According to rev-vdW-DF2, Te substituting for S (next to 3 Ta) in TaMoS4 (space group P-6m2) (1 in 16) has a DOS within ~0.4 eV of EF of 0.323 states/eV per atom.
Measurements on CdTe (P63mc) find a band gap of 1.47 eV (film, UV-Vis absorption). According to HSE06@PBE, the (112̄0) face of hexagonal CdTe (6.9 Å thick) has a calculated lowest direct band-gap energy E_dir of 2.538 eV.